Calculated properties

When YAsO3 in R3m is calculated with HSE06 hybrid DFT, the crystal density is 4.044 g/cc, the mean distance to the closest neighbouring atom is 1.873 Å, the lattice parameter a is 6.068 Å, the c-axis lattice parameter is 8.184 Å and the average nearest-neighbor distance at the 6-coordinate Y site is 2.291 Å.
We ran r2SCAN meta-GGA on Li2ZnSnSeTe3 in Cm and found that its crystal density is 4.660 g/cc, its mean distance to the closest neighbouring atom is 2.577 Å, its lattice parameter a is 8.494 Å, its b is 8.666 Å, its c-axis lattice parameter is 7.654 Å and its angle between the a and c axes of the conventional cell is 123.4 °.
When In₂O₃ in C2/m is calculated with r2SCAN meta-GGA, the crystal density is 6.987 g/cc, the mean distance to the closest neighbouring atom is 2.087 Å, the lattice parameter a is 12.12 Å, the b is 3.306 Å, the c-axis lattice parameter is 6.863 Å and the angle between the a and c axes of the conventional cell is 106.3 °. As measured, In2O3 (bcc, Ia-3) has a density of 7.18 g/cm³.
We ran GGA-PBEsol on Ga₆AgPt in P6̄m2 and found that its crystal density is 8.811 g/cc, its mean distance to the closest neighbouring atom is 2.740 Å, its lattice parameter a is 6.055 Å, its c-axis lattice parameter is 4.282 Å and its average nearest-neighbor distance at the 12-coordinate Ga site is 2.900 Å.
We ran r2SCAN meta-GGA on AuK₂BrCl₃ in Amm2 and found that its crystal density is 3.572 g/cc, its mean distance to the closest neighbouring atom is 2.684 Å, its lattice parameter a is 4.106 Å, its b is 10.45 Å, its c-axis lattice parameter is 10.00 Å and its mean nearest-neighbour distance of Br is 2.556 Å.
When ErSrMg₄ in I4̄m2 is calculated with GGA-PBEsol, the crystal density is 3.450 g/cc, the mean distance to the closest neighbouring atom is 3.268 Å, the mean interatomic distance between strontium and its 16 nearest neighbouring atoms is 3.683 Å and the mean interatomic distance between erbium and its 16 nearest neighbouring atoms is 3.681 Å.
When SnPb in P6̄m2 is calculated with r2SCAN meta-GGA, the crystal density is 7.016 g/cc, the mean distance to the closest neighbouring atom is 2.893 Å, the lattice parameter a is 4.766 Å, the c-axis lattice parameter is 7.842 Å and the average nearest-neighbor distance at the 4-coordinate Pb site is 2.944 Å.
We ran HSE06 hybrid DFT on In₃Ir₃Zr₂HfMg₃ in Imm2 and found that its crystal density is 10.57 g/cc, its mean distance to the closest neighbouring atom is 2.838 Å, its lattice parameter a is 4.647 Å, its b is 13.94 Å, its c-axis lattice parameter is 6.572 Å and its mean interatomic distance between zirconium and its 8 nearest neighbouring atoms is 2.850 Å.
When RhAg in Pm-3m is calculated with r2SCAN meta-GGA, the crystal density is 11.18 g/cc, the mean distance to the closest neighbouring atom is 2.730 Å, the lattice parameter a is 3.152 Å and the average nearest-neighbor distance at the 8-coordinate Ag site is 2.730 Å.
We ran r2SCAN meta-GGA on AgCs₂F₃ in Immm and found that its crystal density is 5.354 g/cc, its mean distance to the closest neighbouring atom is 2.632 Å, its lattice parameter a is 3.898 Å, its b is 5.764 Å, its c-axis lattice parameter is 11.89 Å and its average nearest-neighbor distance at the 6-coordinate Cs site is 2.948 Å.
We ran r2SCAN meta-GGA on In₂AsN in P4/mmm and found that its crystal density is 7.291 g/cc, its mean distance to the closest neighbouring atom is 2.617 Å, its mean interatomic distance between nitrogen and its 6 nearest neighbouring atoms is 2.627 Å and its mean interatomic distance between arsenic and its 6 nearest neighbouring atoms is 2.627 Å.
We ran r2SCAN meta-GGA on Y2PdCdAl4 in Amm2 and found that its crystal density is 5.311 g/cc, its mean distance to the closest neighbouring atom is 2.719 Å, its lattice parameter a is 6.817 Å, its b is 4.467 Å, its c-axis lattice parameter is 10.36 Å and its average nearest-neighbor distance at the 9-coordinate Cd site is 2.865 Å.
We ran r2SCAN meta-GGA on Ga₂Ti₂La in I4/mmm and found that its crystal density is 5.797 g/cc, its mean distance to the closest neighbouring atom is 2.785 Å, its lattice parameter a is 4.192 Å, its c-axis lattice parameter is 12.19 Å and its average nearest-neighbor distance at the 8-coordinate Ti site is 2.844 Å.
When AcCsSeS in P2/m is calculated with r2SCAN meta-GGA, the crystal density is 5.250 g/cc, the mean distance to the closest neighbouring atom is 3.198 Å, the lattice parameter a is 7.888 Å, the b is 4.553 Å, the c-axis lattice parameter is 8.703 Å and the angle between the a and c axes of the conventional cell is 107.6 °.
When AlWB MAB phase is calculated with r2SCAN meta-GGA, the crystal density is 10.63 g/cc, the mean distance to the closest neighbouring atom is 2.163 Å, the lattice parameter a is 3.203 Å, the b is 13.92 Å, the c-axis lattice parameter is 3.106 Å and the average nearest-neighbor distance at the 6-coordinate W site is 2.362 Å. As measured, it has a = 3.202, b = 13.906, c = 3.102 Å (single crystal, 293 K, single-crystal diffraction, on the paper's own axes).
When ordered Ga₀.₂Al₀.₈P in I4̄m2 is calculated with r2SCAN meta-GGA, the crystal density is 2.693 g/cc, the mean distance to the closest neighbouring atom is 2.370 Å, the lattice parameter a is 3.872 Å, the c-axis lattice parameter is 27.35 Å and the average nearest-neighbor distance at the 4-coordinate P site is 2.370 Å.